Simulation summary

rev-vdW-DF2 predicts that WZr₂SnS₈ [P3m1] has a volume of 21.2 Å³/atom. PET-OMat-S (machine-learned potential) predicts that Ag₃Al [Pm-3m] has a volume of 17.1 Å³/atom. GGA-PBE predicts that ZrSiO₄ [P-3m1] has a volume of 22.9 Å³/atom. Experiment gives ZrSiO4 (I41/amd) a volume of 10.97 Å³/atom (diffraction). GGA-PBEsol predicts that ZnSiO₃ [R32] (ε_biax = +2% in the (0001) plane) has a volume of 9.2 Å³/atom. In experiments on unstrained ZnSiO3 (C2/c), the volume is 11.05 Å³/atom (diffraction). PET-OMat-S (machine-learned potential) gives Zr₇WN₈ [P-3m1] a volume of 12.3 Å³/atom. GGA-PBE gives Ru2CoNiSi8 [R3m] a volume of 14.1 Å³/atom. GGA-PBEsol predicts that TaNbN2 [P-6] (-1.5% biaxial strain in the (0001) plane) has a volume of 11.0 Å³/atom. PET-OMat-S (machine-learned potential) predicts that Sn2CSi5 [Cmm2] has a volume of 20.7 Å³/atom. PBE+U gives C2/c FeSiO₃ clinopyroxene a volume of 11.7 Å³/atom. Experimentally, FeSiO3 (Pbca) has a volume of 10.94 Å³/atom (diffraction). GGA-PBE predicts that SbAl [I41/amd] has a volume of 23.3 Å³/atom. Measurements on SbAl (F-43m) find a volume of 28.86 Å³/atom (diffraction). PBEsol+D3 predicts that BiAgLi₂ [Cmcm] has a volume of 19.7 Å³/atom. In the lab, BiAgLi2 (F-43m) shows a volume of 19.10 Å³/atom (diffraction). rigid-ion Morse (force field) predicts that ZrTi3O8 [P2] has a volume of 10.9 Å³/atom. GGA-PBE predicts that SnPdNiAu [P3m1] (ε_biax = -2% in the (11-20) plane) has a volume of 18.6 Å³/atom. GGA-PBEsol gives ZnPtIn [Imma] (uniaxial strain ε = +1.2% along [001]) a volume of 16.8 Å³/atom. rev-vdW-DF2 predicts that LiOH [P4/nmm] (ε_biax = -2% in the (001) plane) has a volume of 8.6 Å³/atom. When unstrained LiOH (P4/nmm) is measured, the volume is 9.08 Å³/atom (diffraction). MACE-MPA-0 (machine-learned potential) predicts that GeSiO4 [P21] has a volume of 15.9 Å³/atom. PET-MAD-S 1.6 (machine-learned potential) gives Hg₂CuZr [F-43m] a volume of 18.7 Å³/atom. Measurements on it find a volume of 21.07 Å³/atom (diffraction). r²SCAN+rVV10 predicts that CdI2-type NiO₂ has a volume of 9.6 Å³/atom. SevenNet-0 (machine-learned potential) predicts that MnMoO₄ [Cmmm] (remark: doubtful: it relaxed to a cell whose proportions differ from the given one's by over 8%) has a volume of 11.9 Å³/atom. In experiments on MnMoO4 (C2/m), the volume is 14.23 Å³/atom (diffraction). CHGNet 0.3.0 (machine-learned potential) predicts that VOF [P21/c] (+1% uniaxial strain along [001]) has a volume of 10.9 Å³/atom. GGA-PBEsol predicts that Hf2ZrO6 [I4/mmm] (at 8 GPa) has a volume of 10.3 Å³/atom. PET-OMat-S (machine-learned potential) predicts that Ga₃In₂P₂As₃ [Imm2] (4 GPa) has a volume of 23.4 Å³/atom. PET-OMat-S (machine-learned potential) predicts that MoCrB8 [C2/m] has a volume of 8.0 Å³/atom. rVV10 gives Al2NCl [P3m1] a volume of 18.7 Å³/atom. PET-MAD-S 1.6 (machine-learned potential) gives Ge3SiO8 [R-3] (-1% biaxial strain in the (10-10) plane) a volume of 8.2 Å³/atom. GGA-PBEsol predicts that AlGa₂N₃ [P3m1] (9 GPa) has a volume of 10.6 Å³/atom. MACE-MPA-0 (machine-learned potential) predicts that Al₃SbAs₂ [P3m1] (ε_biax = -4.5% in the (0001) plane) has a volume of 23.8 Å³/atom. Stillinger-Weber (force field) predicts that ZnHgCdSe₃ [P3m1] has a volume of 26.0 Å³/atom. PET-OMat-S (machine-learned potential) predicts that MoGe₃ [Pm-3n] has a volume of 16.1 Å³/atom. GGA-PBE predicts that Mg4SeTe3 [P3m1] has a volume of 32.5 Å³/atom. SCAN predicts that MoHfN₂ [P-6m2] has a volume of 10.8 Å³/atom. PET-OMAD-S (machine-learned potential) predicts that orthorhombic PtGe has a volume of 16.1 Å³/atom. When it is measured, the volume is 16.08 Å³/atom (diffraction).